Calculated properties

When a (11-20)-oriented ordered CdSe0.5Te0.5 surface in P3m1, No. 156 (d_slab = 6.6 Å) is calculated with HSE06+D3(BJ), the theoretical min. direct gap is 2.659 eV.
We ran DFT-PBEsol on a neutral Ga vacancy in a sheet of InGaS2 (36-atom cell, from the pure elements) and found that its E_form is 2.47 eV.
When the neutral Ti vacancy in Hf2TiC3 in P-3m1, No. 164 (supercell of 24 atoms) is calculated with DFT-PBEsol, the density of states within about 0.4 eV of the Fermi energy is 0.284 states/eV per atom.
We ran PBE+D3(BJ) on a sheet of SnSSe in Pmn21 (2 layers) (remark: doubtful) and found that its effective mass of electrons is 0.34 m₀.
When TiCrC2 in R-3m, No. 166 is calculated with SevenNet-l3i5 (machine-learned potential), the mean atomic volume is 9.2 Å³ per atom.
When the (010) surface of cotunnite-type CaH2 in Pnma (3.6 Å film) is calculated with PET-OMat-S (machine-learned potential), the surface energy per unit area is 0.55 J/m^2.
We ran PET-OMAD-S (machine-learned potential) on Sr substituting for Ba in BaZnOS in Cmcm (1 in 8) and found that its substitutional energy is 0.06 eV.
When a neutral Y-on-I antisite in a sheet of YCI (24-atom cell, from the pure elements) is calculated with DFT-PBE (remark: doubtful: it includes the strain energy of another functional's geometry), the E_form is 4.28 eV.
When neutral antisite Mg on the vanadium sublattice in MgV2O6 in C2/m, No. 12 (supercell of 27 atoms) is calculated with DFT-PBEsol, the M_tot per cell is 1 μ_B and the largest atomic spin magnetic moment is 1.211 μ_B.
We ran DFT-PBE on Mn substituting for Ti in TiAu4 in C2/m (1 in 6) and found that its substitutional energy is 0.90 eV.
We ran DFT-PBE on WC-type MoN and found that its mean atomic volume is 10.2 Å³ per atom. Experimentally, MoN (P63mc) has a volume of 10.01 Å³/atom (diffraction).
We ran DFT (LDA) on neutral antisite N on the C sublattice in In4CN3 in Pm-3m, No. 221 (supercell of 32 atoms) and found that its density of states within about 0.4 eV of the Fermi energy is 0.290 states/eV per atom.
When a neutral Se vacancy (site 1 of 2) in Zn2SSe in R3m (32-atom cell, from the pure elements) is calculated with optB88-vdW, the E_form is 3.26 eV.
We ran MACE-MPA-0 (machine-learned potential) on YAlTaNbO8 in P2, No. 3 and found that its mean atomic volume is 11.9 Å³ per atom.
When a (11-20)-oriented ferroelectric LiNbO3 surface (d_slab = 10.3 Å) is calculated with vdW-DF-cx, the electron affinity (EA) is 3.85 eV. As measured, LiNbO3 (R3c) has an electron affinity of 1.5 eV.
When the (100) surface of AlNbO4 in P21 (9.7 Å film) is calculated with DFT-PBEsol, the ionisation energy is 7.51 eV.
When a freestanding sheet of Ga6TeSe5 in Cm, No. 8 (1L) is calculated with HSE06@PBE, the theoretical min. direct gap is 2.616 eV.
When a (0001)-oriented TiW4 surface in R-3m, No. 166 (d_slab = 9.2 Å) is calculated with PET-OMat-S (machine-learned potential), the surface energy per unit area is 3.32 J/m^2.
We ran PBEsol+U on Y at the Ti position (site 1 of 2) in Ti2Ni2AlSb in R3m, No. 160 (1-in-8 replacement) and found that its theoretical HOMO-LUMO energy gap ΔEHL is 0.000 eV.
When CeTe in Fm-3m, No. 225 is calculated with DFT-PBE, the magnetic moment per atom is 0.50 μ_B/atom.
When a sheet of NbWS2Se2 in Cm (2 layers) is calculated with PBE+D3(BJ), the average nearest-neighbour interatomic distance is 2.471 Å, the height difference Δz between the highest and lowest atoms is 9.540 Å and the average spacing between neighboring layers is 6.119 Å.
We ran PET-OMAD-S (machine-learned potential) on the (111) surface of NiAg3 in Pm-3m (11.3 Å film) and found that its surface energy per unit area is 1.16 J/m^2.
When Hf4ZrTiN6 in C2/m, No. 12 is calculated with PET-OMat-S (machine-learned potential), the modulus of rigidity (Hill average) is 135.8 GPa, the E_VRH is 344.2 GPa, the maximum phonon frequency at Γ (simulation cell) is 531.8 cm-1, the Hf2ZrN3–Hf2TiN3 mixing energy (Immm endmembers as reference) is 4.396 meV atom⁻¹, the νH is 0.268 and the polycrystalline longitudinal elastic wave velocity vl is 6.149 km s⁻¹.
When a (11-20)-oriented ordered Mg0.5Cd0.5S surface in P3m1, No. 156 (d_slab = 8.2 Å) is calculated with DFT-r2SCAN, the electron affinity (EA) is 3.69 eV.
We ran PBE+D3(BJ) on WTaS2Se2 in P3m1, No. 156 and found that its density of states within about 0.4 eV of the Fermi energy is 0.352 states/eV per atom.
We ran AM05 on MoNiSi in F-43m, No. 216 and found that its density of states within about 0.2 eV of the Fermi energy is 1.125 states/eV per atom, its average vF is 1.969 10⁵ m/s, its spin polarisation of the electronic states near the Fermi level is 19.17 % and its largest atomic spin magnetic moment is 0.925 μ_B.
We ran DFT-r2SCAN on the neutral Zr vacancy (4-fold site) in ZrTi2O in Cmmm, No. 65 (supercell size: 32 atoms, reference: pure elements) (remark: doubtful: it includes the strain energy of another functional's geometry) and found that its E_form is 3.48 eV.
We ran PBE0@PBE on Ga3As2PO12 in C2, No. 5 and found that its theoretical VBM–CBM gap is 6.12 eV.
We ran DFT-PBE on a (100)-oriented AuCuSn8 surface in C222, No. 21 (d_slab = 13.3 Å) and found that its average nearest-neighbour interatomic distance is 2.744 Å, its film thickness measured between the outermost atomic centers is 12.24 Å and its separation of the closest pair of atoms is 2.659 Å.
We ran DFT-PBE on a (0001)-oriented Sc2O3 surface in P-3m1, No. 164 (d_slab = 11.1 Å) and found that its electron affinity (EA) is 3.17 eV.
When HfZrN2 in R-3m is calculated with DFT-PBEsol, the density of states within about 0.2 eV of the Fermi energy is 0.314 states/eV per atom and the average vF is 8.379 10⁵ m/s.
When a (101)-oriented tetragonal TlInSe2 surface in I4/mcm, No. 140 (d_slab = 7.8 Å) is calculated with DFT-PBEsol, the average nearest-neighbour interatomic distance is 2.685 Å, the film thickness measured between the outermost atomic centers is 6.104 Å and the separation of the closest pair of atoms is 2.438 Å.